Computed values

DFT (r2SCAN) predicts that V2PtN (P63/mmc) has a largest atom-resolved magnetic moment of 0.43 Bohr magnetons, a saturation magnetic polarisation Js of 0.00 T, an abs(P(EF)) of 0.0 % and a min(E_non-FM) − EFM of -1.6 meV per magnetic atom.
DFT (r2SCAN) gives Ba2Mn2Sb2O (P63/mmc) a largest atom-resolved magnetic moment of 3.69 Bohr magnetons, a saturation magnetic polarisation Js of 0.00 T and a min(E_non-FM) − EFM of -103 meV per magnetic atom.
r2SCAN+U gives CoFeVO4 (Imma) a largest atom-resolved magnetic moment of 3.96 Bohr magnetons, a saturation magnetic polarisation Js of 0.00 T and a min(E_non-FM) − EFM of -89 meV per magnetic atom.
DFT-PBE predicts that CrTiN2 (R-3m) has a largest atom-resolved magnetic moment of 2.00 Bohr magnetons, a saturation magnetic polarisation Js of 0.65 T, an abs(P(EF)) of 72 % and a min(E_non-FM) − EFM of 63 meV per magnetic atom.
r2SCAN+D4 predicts that tolbachite (CuCl2) (C2/m) has a largest atom-resolved magnetic moment of 0.57 Bohr magnetons, a saturation magnetic polarisation Js of 0.00 T and a min(E_non-FM) − EFM of -11 meV per magnetic atom. Experiment gives CuCl2 (C2/m) an ordered moment of 0.5 μB (for Cu, at 2 K, by neutron diffraction, on a powder).
DFT (r2SCAN) gives Ag2IrO2(AsO4) (P-1) a largest atom-resolved magnetic moment of 0.59 Bohr magnetons, a saturation magnetic polarisation Js of 0.00 T and a min(E_non-FM) − EFM of -6.3 meV per magnetic atom.
DFT (r2SCAN) predicts that Eu4N3Cl (R-3m) (remark: the magnetic order is undecided) has a largest atom-resolved magnetic moment of 6.43 Bohr magnetons, a saturation magnetic polarisation Js of 2.04 T, an abs(P(EF)) of 100 % and a min(E_non-FM) − EFM of 1 meV per magnetic atom.
r2SCAN+U+rVV10 predicts that KCrCl3 (Cc) has a largest atom-resolved magnetic moment of 3.44 Bohr magnetons, a saturation magnetic polarisation Js of 0.00 T and a min(E_non-FM) − EFM of -15 meV per magnetic atom.
DFT (r2SCAN) gives Ta3Mn5Sn2 (R-3m) a largest atom-resolved magnetic moment of 3.18 Bohr magnetons, a saturation magnetic polarisation Js of 0.82 T, an abs(P(EF)) of 18 % and a min(E_non-FM) − EFM of 78 meV per magnetic atom.
r2SCAN+U gives LiCrO2 (Fd-3m) a largest atom-resolved magnetic moment of 2.41 Bohr magnetons, a saturation magnetic polarisation Js of 0.00 T and a min(E_non-FM) − EFM of -45.1 meV per magnetic atom. In the lab, LiCrO2 (R-3m) shows an ordered moment of 2.68 μB (for Cr, give or take 0.13).
DFT (r2SCAN) gives Ti2FeCu3Al2 (Pn-3m) a largest atom-resolved magnetic moment of 1.91 Bohr magnetons, a saturation magnetic polarisation Js of 0.00 T, an abs(P(EF)) of 0.0 % and a min(E_non-FM) − EFM of -48 meV per magnetic atom.
r2SCAN+U gives CsZnMoF6 (Imma) (remark: the magnetic order is undecided) a largest atom-resolved magnetic moment of 1.74 Bohr magnetons, a saturation magnetic polarisation Js of 0.23 T and a min(E_non-FM) − EFM of 0.0 meV per magnetic atom.
DFT (r2SCAN) predicts that EuOs2 (Fd-3m) has a largest atom-resolved magnetic moment of 6.63 Bohr magnetons, a saturation magnetic polarisation Js of 1.15 T and an abs(P(EF)) of 35 %.
DFT (r2SCAN) predicts that Ca2Co3Zn14 (R-3m) has a largest atom-resolved magnetic moment of 1.38 Bohr magnetons, a saturation magnetic polarisation Js of 0.17 T, an abs(P(EF)) of 34 % and a min(E_non-FM) − EFM of 36 meV per magnetic atom.
DFT (r2SCAN) predicts that FeIBr2 (C2/c) has a largest atom-resolved magnetic moment of 3.75 Bohr magnetons, a saturation magnetic polarisation Js of 0.00 T and a min(E_non-FM) − EFM of -157 meV per magnetic atom.
DFT-PBE gives Cs4CoO4 (I-4) a largest atom-resolved magnetic moment of 2.80 Bohr magnetons, a saturation magnetic polarisation Js of 0.00 T and a min(E_non-FM) − EFM of -7 meV per magnetic atom.
DFT (r2SCAN) gives Fe4Ni3H3 (R3) a largest atom-resolved magnetic moment of 2.63 Bohr magnetons, a saturation magnetic polarisation Js of 1.71 T, an abs(P(EF)) of 69 % and a min(E_non-FM) − EFM of 93 meV per magnetic atom.
r2SCAN+U predicts that RbCo(SeO4)2 (P-3) (remark: the magnetic order is undecided) has a largest atom-resolved magnetic moment of 3.07 Bohr magnetons, a saturation magnetic polarisation Js of 0.25 T and a min(E_non-FM) − EFM of 0.0 meV per magnetic atom.
DFT (r2SCAN) gives Ba2LaTi2O7 (I4/mmm) (remark: the magnetic order is undecided) a largest atom-resolved magnetic moment of 0.18 Bohr magnetons, a saturation magnetic polarisation Js of 0.00 T, an abs(P(EF)) of 0.0 % and a min(E_non-FM) − EFM of -1 meV per magnetic atom.
r2SCAN+rVV10 gives Sc2Sb (I4/mmm) a largest atom-resolved magnetic moment of 0.55 Bohr magnetons, a saturation magnetic polarisation Js of 0.22 T, an abs(P(EF)) of 7 % and a min(E_non-FM) − EFM of 6 meV per magnetic atom.
DFT (r2SCAN) predicts that Ca2TiReO6 (P21/c) has a largest atom-resolved magnetic moment of 1.17 Bohr magnetons.
r2SCAN+U gives Fe3Cr7O16 (Pm) a largest atom-resolved magnetic moment of 3.83 Bohr magnetons, a saturation magnetic polarisation Js of 0.17 T, an abs(P(EF)) of 100 % and a min(E_non-FM) − EFM of -93 meV per magnetic atom.
DFT (r2SCAN) gives LiMnTiO4 (Imma) a largest atom-resolved magnetic moment of 3.24 Bohr magnetons, a saturation magnetic polarisation Js of 0.00 T and a min(E_non-FM) − EFM of -72 meV per magnetic atom.
DFT (r2SCAN) predicts that CuCr2Se3Cl (P41) has a largest atom-resolved magnetic moment of 2.96 Bohr magnetons, a saturation magnetic polarisation Js of 0.50 T and a min(E_non-FM) − EFM of 15 meV per magnetic atom. When CuCr2Se3Cl (spinel, Fd-3m) is measured, the saturation moment per atom is 0.629 μB.